Calculations on a beryllium dopant on a tin site in 4H-tin(IV) sulfide in P6_3mc (1 out of 8) with HSE06+D3(BJ) yield a calculated largest energy gap near the Fermi level of 2.000 eV and a calculated gap between the highest occupied and lowest unoccupied levels of 2.000 eV. In experiments on undoped SnS2 (4-layer polytype, P63mc), the band gap is 2.22 eV (optical absorption).

Calculations on a neutral Sb vacancy (site 2 of 2) in Y5ZrSb6 in C2/m (36-atom cell, from the pure elements) with GGA-PBEsol yield a ΔE_f of 3.27 eV.

Calculations on orthorhombic Mg4LaZn in Pmma with r²SCAN yield a DOS near E_F (about ±0.4 eV) of 0.507 states/eV per atom.

With r2SCAN+D3(BJ)-ATM, we obtain for a ruthenium dopant on a titanium site in rhombohedral barium titanium oxide in R3m (1 out of 9) a substitutional energy of 7.08 eV.

With BLYP, we obtain for neutral antisite lanthanum on the scandium sublattice in tetragonal La2Sc2Ge2N in I4/mmm (vs. pure elements, 35 atoms/cell) (remark: doubtful: it includes the strain energy of another functional's geometry) a ΔE_f of 2.24 eV.

With r²SCAN, we obtain for the (100) surface of FeCo4 in I4/m (9.4 Å film) a mean nearest-neighbour distance of 2.387 Å, a height difference between the highest and lowest nuclei in the film of 8.533 Å and a minimum interatomic distance of 2.339 Å.

Calculations on tetragonal Au2AgAl (110) in P4/mmm (6.6 Å thick) with HSE yield an E_vac − E_F of 4.55 eV.

With rMS-RPBEl, we obtain for a gold dopant on a gallium site in hexagonal gallium(II) telluride in P6_3/mmc (1 out of 16) a calculated gap between the highest occupied and lowest unoccupied levels of 0.000 eV.

With HSE, we obtain for PbZrO3 in R3c a calculated band gap E_g of 4.22 eV.

Calculations on a sheet of TaMn2S6 with HSE yield a largest local magnetic moment (spin contribution) of 3.042 Bohr magnetons.

With GGA-PBEsol, we obtain for the (001) surface of LaCo4B4 in P42/n (7.5 Å film) an E_vac − E_F of 3.94 eV.

Calculations on a copper dopant on a tantalum site (site 1 of 2) in 6R-tantalum(IV) selenide (1 out of 8) with r2SCAN+D3(BJ) yield a substitutional energy of 2.79 eV.

With revTPSS, we obtain for orthorhombic scandium orthoarsenate (ScAsO4) in Cmcm (remark: doubtful: it includes the strain energy of another functional's geometry) an enthalpy of formation of -2.20 eV/atom.

With SevenNet-l3i5 (machine-learned potential), we obtain for monoclinic Mn2TiS4 in C2/m a min. optical phonon freq. at Γ (imag. as negative) of 122.2 cm-1.

Calculations on a neutral C interstitial in V5Al2C3 in R-3m (40-atom cell) with GGA-PBEsol yield a DOS near E_F (about ±0.4 eV) of 0.530 states/eV per atom.

With HSE, we obtain for the (110) surface of TaCu2Al in P4/mmm (4.0 Å film) (remark: doubtful: it includes the strain energy of another functional's geometry) a surface energy per unit area of 1.76 J/m^2.

With r²SCAN, we obtain for tetragonal RbO4I (001) in I4_1/a (12.9 Å thick) (remark: doubtful: two programs disagree under PBEsol) a calculated direct band gap of 3.332 eV.

With HISS, we obtain for an atomically thin sheet of trigonal MnSbTe in P3m1 (1L nanosheet) a net magnetization of 1.01 μ_B/atom.

Calculations on ZnIn2Se4 in P3m1 with r2SCAN+D3(BJ) yield a unit-cell parameter a of 4.036 Å, a c-axis lattice parameter of 12.93 Å, a D_calc of 5.561 g/cm^3, a mean nearest-neighbour distance of 2.554 Å and an average layer-to-layer distance of 12.93 Å. When ZnIn2Se4 (defect chalcopyrite, I-4) is measured, the density is 5.44 g/cm³.

Calculations on hexagonal PrAgPb in P6_3mc with sX-LDA (remark: not the ground state) yield a calculated band gap E_g of 0.00 eV.

With r²SCAN, we obtain for a lead dopant on a vanadium site in tetragonal ZnV2O4 (1 out of 8) (remark: doubtful: it includes the strain energy of another functional's geometry) a substitutional energy of 6.90 eV.

Calculations on neutral antisite thallium on the palladium sublattice in tetragonal Tl2PdBr4 in P4/mmm (vs. pure elements, 28 atoms/cell) with r²SCAN yield a ΔE_f of -0.21 eV.

Calculations on tetragonal GeSiC in I-4m2 with HSE (remark: doubtful: it includes the strain energy of another functional's geometry) yield an enthalpy of formation of 0.37 eV/atom.

With SCAN+rVV10, we obtain for a tellurium dopant on a silicon site in tetragonal cadmium silicon diphosphide (CdSiP2) in I-42d (1 out of 10) a calculated largest energy gap near the Fermi level of 0.702 eV and a calculated gap between the highest occupied and lowest unoccupied levels of 0.691 eV. In the lab, undoped CdSiP2 (chalcopyrite, I-42d) shows a band gap of 2.2 eV (298 K).